First-principles data

When Cd$_{5}$Se$_{4}$Te in R3m (+0.5% (11$\bar{2}$0) biaxial strain) is calculated with PBEsol+D3, the theoretical band gap is 0.00 eV. Experiment gives CdSe0.8Te0.2 (alloy, P63mc) a band gap of 1.56 eV (film, optical absorption).

We ran r2SCAN+rVV10 on Sc5HfLi4 in P4/mmm (on the lattice of Sc5HfCu4) and found that its theoretical band gap is 0.00 eV.

We ran DD-RSH-CAM on CdZn4S2Se3 in Imm2 and found that its theoretical band gap is 2.91 eV.

We ran HSE06 on LiNaBi$_{2}$Te$_{4}$ in Imma (ordered, space group Imma, 62% unlike pairs) and found that its theoretical band gap is 0.00 eV.